orthorhombic ZrTa₂Ti₃Ge₂Si (Amm2)
functional: r²SCAN-L
mean density of states in a window of roughly ±0.2 eV centred on EF: 0.344 states/eV per atom

orthorhombic MnFe₃PdPt₅ (Pmm2)
functional: DFT-PBEsol
remark: not the ground state
mean density of states in a window of roughly ±0.2 eV centred on EF: 0.874 states/eV per atom
electron spin polarization in an energy window around EF: -19.35 %
GH: 90.44 GPa
Young's modulus E in the Hill approximation: 237.9 GPa
maximum site-projected spin moment: 3.626 μ_B
Poisson's ratio (Hill): 0.315

tetragonal BaPdSiGe₂ (I4mm), under biaxial strain of +2.25% in the (001) plane
functional: DFT-PBEsol
mean density of states in a window of roughly ±0.2 eV centred on EF: 0.382 states/eV per atom
strain energy per atom: 8.834 meV atom⁻¹
mean biaxial stress (tension positive): 3.029 GPa

cubic NiFe (Pm3̄m)
functional: revTPSS
mean density of states in a window of roughly ±0.2 eV centred on EF: 1.399 states/eV per atom
electron spin polarization in an energy window around EF: -78.89 %
maximum site-projected spin moment: 2.787 μ_B
measured: Fe0.5Ni0.5 (alloy, Fm-3m): ordered moment = 2.6 μB (for Fe, neutron diffraction and magnetometry)

L10 FePd
functional: vdW-DF-cx
mean density of states in a window of roughly ±0.2 eV centred on EF: 0.647 states/eV per atom
mean Fermi velocity ⟨vF⟩: 4.588 10⁵ m/s
electron spin polarization in an energy window around EF: -58.75 %
maximum site-projected spin moment: 2.854 μ_B
E − E(CsCl-type): -137.2 meV atom⁻¹
measured: ordered moment = 3.01 μB (for Fe, extrapolated from room temperature to 0 K, by neutron diffraction)

orthorhombic Sr₂InBi₅ (Cmmm), under +2.25% shear between [100] and [010]
functional: DFT-PBEsol
mean density of states in a window of roughly ±0.2 eV centred on EF: 0.647 states/eV per atom
strain energy per atom: 1.342 meV atom⁻¹
shear stress σs: 0.620 GPa

rhombohedral Ti₄IrNi₃ (R3̄m)
functional: DFT-HSE06
mean density of states in a window of roughly ±0.2 eV centred on EF: 0.829 states/eV per atom

hexagonal Ti₆GaSi (P6̄m2)
functional: DFT (LDA)
mean density of states in a window of roughly ±0.2 eV centred on EF: 0.738 states/eV per atom